DFT results

Hf substituting for Lu in KLuS2 (C2/m) (under -1.5% of biaxial strain in the (10-10) plane, 11.1% Hf) was studied in GGA-PBEsol, where its unit-cell parameter a equals 6.762 Å, its lattice constant b equals 3.850 Å, its c equals 7.465 Å, its average distance from the dopant site to its 6 nearest neighbors equals 2.580 Å and its volumetric strain based on volume per atom equals -0.992 %.
A Cr_Fe center in iron diantimonide (#140) (1 in 8) was studied in GGA-PBEsol, where its unit-cell parameter a equals 6.302 Å, its c equals 5.679 Å, its average distance from the dopant site to its 10 nearest neighbors equals 2.784 Å and its volumetric strain based on volume per atom equals 0.879 %.
Within GGA-PBE, an atomically thin sheet of molybdenum(IV) telluride is found to have a unit-cell parameter a of 3.455 Å, a lattice constant b of 6.358 Å, a mean nearest-neighbour distance of 2.741 Å, a vertical height h between the lowest and highest atoms of 4.127 Å and an average distance between Mo and its 8 nearest neighbours of 2.796 Å.
Within GGA-PBEsol, a Sb_Te center in ordered Sn0.5Ge0.5Se0.5Te0.5 (#160) (1 in 7) is found to have a unit-cell parameter a of 4.162 Å, a c of 21.07 Å, an average distance from the dopant site to its 3 nearest neighbors of 2.779 Å and a volumetric strain based on volume per atom of -1.494 %.
A Fe_Al center (next to 4 Ir, 1 Ni and 3 Ru) in RuIr2NiAl4 (#166) (6.25% Fe) was studied in GGA-PBEsol, where its unit-cell parameter a equals 4.188 Å, its c equals 20.44 Å, its average distance from the dopant site to its 8 nearest neighbors equals 2.567 Å and its volumetric strain based on volume per atom equals -0.127 %.
Within GGA-PBE, ordered Zr0.25Ti0.75O2 (#21) is found to have a unit-cell parameter a of 5.447 Å, a lattice constant b of 10.01 Å and a c of 5.455 Å.
As measured, CdS (F-43m) has a = 5.82 Å (zincblende, 300 K). Within GGA-PBE, zinc-blende cadmium monosulfide (#216) is found to have a unit-cell parameter a of 5.932 Å.
WMoS4 (Pmma) was studied in PBE+D3(BJ), where its unit-cell parameter a equals 12.10 Å, its lattice constant b equals 3.152 Å, its c equals 5.459 Å, its mass density equals 6.510 g/cm³, its mean nearest-neighbour distance equals 2.401 Å and its average distance between W and its 6 nearest neighbours equals 2.403 Å.
Measurements on InP (F-43m) find a = 5.87 Å (300 K) and a density of 4.78 g/cm³ (zincblende). Within r2SCAN meta-GGA, indium monophosphide is found to have a unit-cell parameter a of 5.905 Å, a mass density of 4.703 g/cm³, a mean nearest-neighbour distance of 2.557 Å and an average distance between In and its 4 nearest neighbours of 2.557 Å.
Experiment gives FeAs2 (Pnnm) a = 5.268, b = 5.963, c = 2.901 Å (diffraction, on the paper's own axes) and a density of 7.4 g/cm³ (loellingite). Within r2SCAN meta-GGA, FeAs2 (Pnnm) is found to have a unit-cell parameter a of 5.250 Å, a lattice constant b of 5.966 Å, a c of 2.873 Å, a mass density of 7.592 g/cm³, a mean nearest-neighbour distance of 2.360 Å and a closest atom–atom distance of 2.360 Å.
As measured, K3Au3Sb2 (R-3m) has a = 6.198, c = 21.52 Å (diffraction). K3Au3Sb2 (#166) was studied in GGA-PBEsol, where its unit-cell parameter a equals 6.160 Å and its c equals 21.63 Å.
LiCoAs (#129) was studied in GGA-PBE, where its unit-cell parameter a equals 3.753 Å, its c equals 6.135 Å, its mass density equals 5.410 g/cm³, its mean nearest-neighbour distance equals 2.466 Å and its closest atom–atom distance equals 2.353 Å.
A Mo_Ti center (site 2 of 4) in Ti6CN5 (#10) (1 in 12) was studied in GGA-PBE, where its unit-cell parameter a equals 4.264 Å, its lattice constant b equals 4.264 Å, its c equals 6.752 Å, its average distance from the dopant site to its 6 nearest neighbors equals 2.177 Å and its volumetric strain based on volume per atom equals 0.407 %.
Within GGA-PBEsol, ordered In0.75Ga0.25As0.5Sb0.5 (#25) is found to have a unit-cell parameter a of 4.374 Å, a lattice constant b of 8.810 Å, a c of 6.201 Å, a mass density of 5.612 g/cm³, a mean nearest-neighbour distance of 2.622 Å and an average distance between In and its 4 nearest neighbours of 2.723 Å.
Ge2Sb2Se5 (#164) was studied in r2SCAN+rVV10, where its unit-cell parameter a equals 3.997 Å, its c equals 16.20 Å, its mass density equals 5.807 g/cm³, its mean nearest-neighbour distance equals 2.790 Å and its average interlayer spacing equals 16.20 Å.
ordered Si0.5Ge2.5N4 (#6) was studied in GGA-PBE, where its unit-cell parameter a equals 8.040 Å, its lattice constant b equals 3.081 Å and its c equals 8.055 Å.
In experiments on Ge2N2O (Cmc21), a = 9.312, b = 5.755, c = 5.105 Å (time-of-flight neutron diffraction, on the paper's own axes). Within GGA-PBE, Ge2N2O (#36) is found to have a unit-cell parameter a of 9.436 Å, a lattice constant b of 5.843 Å, a c of 5.182 Å, a mass density of 4.400 g/cm³, a mean nearest-neighbour distance of 1.806 Å and a closest atom–atom distance of 1.782 Å.
Within PBE+D3(BJ), an In_Sn center in TiSnS4 (#156) (1 in 4) is found to have a unit-cell parameter a of 3.535 Å, a c of 11.31 Å, an average distance from the dopant site to its 6 nearest neighbors of 2.580 Å and a volumetric strain based on volume per atom of -1.272 %.
Within GGA-PBE, a Se_Sb center in ordered GaP0.5As0.25Sb0.25 (#156) (1 in 4) is found to have a unit-cell parameter a of 4.050 Å, a c of 13.30 Å, an average distance from the dopant site to its 4 nearest neighbors of 2.606 Å and a volumetric strain based on volume per atom of -0.467 %.
Within GGA-PBEsol, ordered Sc0.6Al0.4N (#166) is found to have a unit-cell parameter a of 3.060 Å and a c of 37.16 Å.
Ga6PAs2Sb3 (#6) was studied in GGA-PBE, where its unit-cell parameter a equals 5.920 Å, its lattice constant b equals 4.204 Å, its c equals 12.64 Å, its mass density equals 5.090 g/cm³, its mean nearest-neighbour distance equals 2.512 Å and its lattice parameter β (conventional cell) equals 90.03 °.
Within GGA-PBEsol, MoSiC2 (#160) is found to have a unit-cell parameter a of 3.091 Å and a c of 16.65 Å.
Nb2CO2Se (#4) was studied in GGA-PBEsol, where its unit-cell parameter a equals 5.874 Å, its lattice constant b equals 5.103 Å, its c equals 6.557 Å, its mass density equals 5.651 g/cm³, its mean nearest-neighbour distance equals 2.057 Å and its lattice parameter β (conventional cell) equals 112.6 °.
Within r2SCAN meta-GGA, ordered Hf0.5Ti0.5O2 (#119) is found to have a unit-cell parameter a of 3.887 Å and a c of 10.05 Å.
Within GGA-PBE, In substituting for Sn (next to 4 Ge) in Sn2SiGe3 (P3m1) (1 in 8) is found to have a unit-cell parameter a of 4.232 Å, a c of 10.50 Å, an average distance from the dopant site to its 4 nearest neighbors of 2.623 Å and a volumetric strain based on volume per atom of -0.215 %.
Within GGA-PBE, ordered ZrSnS3.5Se0.5 (#8) is found to have a unit-cell parameter a of 12.98 Å, a lattice constant b of 7.524 Å and a c of 7.388 Å.
A H_N center in titanium(III) nitride (1 in 16) was studied in r2SCAN meta-GGA, where its unit-cell parameter a equals 4.236 Å, its average distance from the dopant site to its 6 nearest neighbors equals 2.149 Å and its volumetric strain based on volume per atom equals -0.244 %.
A Sb_Te center (next to 3 In) in ordered In0.25Ga0.75Te0.5Se0.5 (#156) (1 in 8) was studied in PBE+D3(BJ), where its unit-cell parameter a equals 3.963 Å and its volumetric strain based on volume per atom equals -0.647 %.
Ti3CrN4 (Pm-3m) was studied in GGA-PBEsol, where its unit-cell parameter a equals 4.176 Å.
A Sn_Ti center in Sr2TiFeO6 (#123) (1 in 4) was studied in GGA-PBEsol, where its unit-cell parameter a equals 3.862 Å, its c equals 7.696 Å, its average distance from the dopant site to its 6 nearest neighbors equals 2.021 Å and its volumetric strain based on volume per atom equals 1.514 %.
Within GGA-PBE, P substituting for O in delafossite LaCuO2 (R-3m) (1 in 16) is found to have a unit-cell parameter a of 3.874 Å, a c of 17.03 Å, a mean shortest interatomic distance from the doping site of 2.122 Å and a volumetric strain based on volume per atom of 0.759 %.
WMoO6 (P4mm) was studied in GGA-PBEsol, where its unit-cell parameter a equals 5.304 Å, its c equals 3.963 Å, its mass density equals 5.596 g/cm³, its mean nearest-neighbour distance equals 1.817 Å and its average distance between W and its 5 nearest neighbours equals 1.874 Å.